First-principles data

- titanium nitride (space group No. 216): PBEsol formation energy per atom -1.6 eV per atom; vs experiment: TiN (Fm-3m): formation enthalpy -337.86 kJ/mol, or -1.7508 eV/atom (298 K)
- ordered Ca0.5Ba0.5H2 (space group No. 187), lattice parameters set to CaPbH4 values: LDA calculated E_gap 0.2 eV
- In2Cu (space group No. 164), at 4 GPa: PET-MAD-S 1.6 (machine-learned potential) lowest optical phonon frequency at Γ (imaginary shown as negative) 66.49 cm^-1
- ordered In0.25Al0.75P0.5As0.5 (space group No. 156), lattice parameters set to GaAl3P2As2 values: PBEsol (remark: without LO-TO splitting) highest-frequency Γ mode without LO–TO splitting 450 cm^-1
- marcasite-type FeP2 (space group Pnnm), +1.5% biaxial strain in the (001) plane: GW (G₀W₀@PBE) calculated direct gap E_g,dir 0.941 eV
- lithium oxychloride (space group No. 221): LDA formation energy per atom -2.1 eV per atom
- Na3SI (space group Pm-3m), started as R32: PW91 formation energy per atom -1.2 eV per atom
- ordered In0.5Ga0.5N (space group No. 156), +1.2% uniaxial strain parallel to [1-100]: PBE cell parameter a 3.425 angstrom, c-axis lattice parameter 11.10 angstrom, crystal density 6.309 g/cm3, mean NN distance 2.035 angstrom, shortest Ga nearest-neighbour distance 1.949 angstrom, first-shell Ga bond distance (max.) 2.066 angstrom
- ordered Sc0.6In0.4N (space group No. 139): PBEsol mean atomic volume 12 Å3/atom
- Ga2B2N3As (space group No. 25), at 8 GPa: PBE calculated E_gap 0.7 eV
- B32 lithium aluminide: PBEsol electronic density of states near the Fermi level (within about 0.2 eV) 0.183 states/eV per atom, average Fermi velocity 5.383 10⁵ m/s, VRH shear modulus G 35.26 GPa, Young's modulus (Voigt–Reuss–Hill average) 85.60 GPa, elastic constant C11 72.49 GPa, elastic constant C12 38.57 GPa
- potassium tetrafluoroaurate (space group No. 140): SevenNet-0 (machine-learned potential) formation energy per atom -1.8 eV per atom
- LaTaO4 (space group P2/c), +1% uniaxial strain along [001]: PBEsol lowest optical phonon frequency at Γ (imaginary shown as negative) 102.3 cm^-1
- ordered In0.5Ga0.5P (space group No. 156), -1.5% (0001) biaxial strain: r2SCAN lowest optical phonon frequency at Γ (imaginary shown as negative) 46.94 cm^-1
- cobalt carbonate (space group No. 167), ferromagnetic order: PBE (remark: doubtful) calculated E_gap 0.4 eV
- rock salt indium nitride (space group No. 225), +0.8% (001) biaxial strain: GFN1-xTB (tight binding) mean atomic volume 15 Å3/atom; vs experiment: unstrained InN (P63mc): volume 15.39 Å³/atom (diffraction)
- Zn6B2C3O3 (space group No. 25): LDA mean atomic volume 11 Å3/atom
- cadmium stannate (space group No. 227): r2SCAN mean atomic volume 14 Å3/atom; vs experiment: Cd2SnO4 (Pbam): volume 12.51 Å³/atom (diffraction)
- SnIrO4 (space group No. 65), +3% (100) biaxial strain: PBE calculated E_gap 0.0 eV
- ordered AlP0.5As0.5 (space group No. 160), biaxially strained by +2% in the (0001) plane, cell otherwise fixed: PBEsol mean NN distance 2.419 angstrom, shortest Al nearest-neighbour distance 2.387 angstrom, first-shell Al bond distance (max.) 2.475 angstrom
- AlW2C (space group No. 194): WC electronic density of states near the Fermi level (within about 0.2 eV) 0.650 states/eV per atom
- Al2NP (space group No. 156), at 6 GPa: HSEsol calculated direct gap E_g,dir 0.183 eV
- Pd5PtMn2 (space group No. 123): PET-OMat-S (machine-learned potential) formation energy per atom -0.3 eV per atom
- Si3C (space group No. 160), -3% uniaxial strain parallel to [0001]: PET-OMAD-S (machine-learned potential) mean atomic volume 14 Å3/atom
- TiSiC2 (space group No. 156), -3% uniaxial strain parallel to [0001]: PBE ⟨ε_⊥⟩ 0.784 %
- calcium hydride iodide, sheet, lattice parameters set to CaHBr values: PBE calculated direct gap E_g,dir 3.894 eV
- GaInO3 (space group No. 161), +3.6% [1-100]/[11-20] shear strain: PBEsol mean NN distance 1.974 angstrom, shortest Ga nearest-neighbour distance 1.928 angstrom, first-shell Ga bond distance (max.) 2.139 angstrom
- Ni2Tc2O7 (space group I41/amd): r2SCAN maximum site-projected spin moment 1.680 μ_B
- TaNb2VO8 (space group No. 10), -1% uniaxial strain parallel to [100]: BLYP (remark: doubtful) electronic density of states near the Fermi level (within about 0.4 eV) 0.466 states/eV per atom, spin polarization around the Fermi energy 31.32 %, maximum site-projected spin moment 1.909 μ_B
- ordered In0.5Ga0.5As0.5Sb0.5 (space group No. 25), biaxially strained by +2.4% in the (001) plane, cell otherwise fixed: PBE (remark: without LO-TO splitting) highest-frequency Γ mode without LO–TO splitting 202 cm^-1
- NiPt3GeSi3 (space group No. 6): optB88-vdW electronic density of states near the Fermi level (within about 0.2 eV) 0.306 states/eV per atom
- 2H-silicon carbide, starting from the wurtzite structure: PBE+D3 mean atomic volume 10 Å3/atom; vs experiment: volume 10.34 Å³/atom (diffraction)